Computed values

We ran DFT-PBEsol on Sn2Ca (P-3m1) and found that its bulk modulus is 40 GPa. When Sn3SSe5 (R3) (+3.6% shear strain between [1-100] and [11-20]) is calculated with GW (G0W0 from HSE06), the calculated band gap is 1.47 eV. Experimentally, unstrained Sn3SSe5 (alloy, P-3m1) has an optical gap of 1.41 eV (300 K, piezoreflectance). When Ti5Sc (P-62m) is calculated with DFT (LDA) (remark: doubtful: it includes the strain energy of another functional's geometry), the formation energy is 0.05 eV per atom. When Ba2Cu2HfSe4S (Cm) is calculated with DFT-HSE06 (remark: doubtful: it includes the strain energy of another functional's geometry), the energy of mixing from Ba2Cu2HfS5 and Ba2Cu2HfSe5 in the C2/m structure is 7.519 meV/atom. When greenockite (cadmium sulfide) (-1.5% uniaxial strain along [1-100]) is calculated with OFR2, the calculated band gap is 1.22 eV. In experiments on unstrained CdS (P63mc), the band gap is 2.42 eV. We ran DFT-r2SCAN on NaFeO6Cl (P312) and found that its hole mass (harmonic mean over directions) is 1.787 m_e and its largest spin moment on one atom is 1.678 μB. We ran GW (G0W0 from r2SCAN) on h-boron nitride (P6_3/mmc) (+1.5% uniaxial strain along [1-100]) and found that its calculated smallest direct gap is 6.493 eV. In experiments on BN (hexagonal (layered), P63/mmc), the smallest direct gap is 6.42 eV (film, 300 K, photocurrent excitation spectroscopy). We ran DFT-HSE06 on C2Si3 (Cm) and found that its volume is 11.7 Å³ per atom.